First-principles data

A15 Mo3Ge (space group Pm-3n) | r2SCAN | volume per atom 15.0 A^3/atom
TaLaBa2O6 (space group R-3) | vdW-DF-C09 | formation energy -3.52 eV/atom
V2O2Se (space group I4_1md), 4.5 GPa | PBEsol (remark: doubtful) | volume per atom 12.6 A^3/atom
HfTi2C3 (space group P-3m1) | PBE | lowest zone-center optical phonon frequency (negative if imaginary) 159.7 cm-1
CoFe3B4 (space group Pm) | PBE | minimum first-shell distance around B 1.797 angstrom | maximum first-shell B–neighbour separation r_max 1.805 angstrom
In3PAs2 (space group Imm2) | r2SCAN | bulk elastic modulus 61 GPa
SnSi2C3 (space group P3m1) | r2SCAN+D3(BJ) | volume per atom 12.1 A^3/atom
SnGe5 (space group P3m1), 6 GPa | GFN1-xTB (tight binding) | volume per atom 23.7 A^3/atom
GeSi3 (space group R3m) | PBE (remark: without LO-TO splitting) | ω_max(Γ) 482 cm-1; vs measured: Si0.75Ge0.25 (diamond-type random alloy, Fd-3m): highest zone-centre phonon = 502 cm⁻¹ (film, 300 K, Raman scattering)
CsCl-type IrSc | PET-OMAD-S (machine-learned potential) | volume per atom 16.2 A^3/atom; vs measured: volume = 16.48 Å³/atom (diffraction)
AlVO3 (space group R-3) | PBE+U | maximum spin magnetic moment on a single atom 1.850 μB
BiIr2NbS8 (space group Pmn21), -2% biaxial strain in the (001) plane | r2SCAN+D3(BJ) | unit-cell edge length a 3.499 angstrom | cell parameter along the b axis 11.81 angstrom | lattice constant c 11.68 angstrom | calculated density 6.488 g/cm3 | mean nearest-neighbour (NN) spacing 2.406 angstrom | minimum first-shell distance around S 2.312 angstrom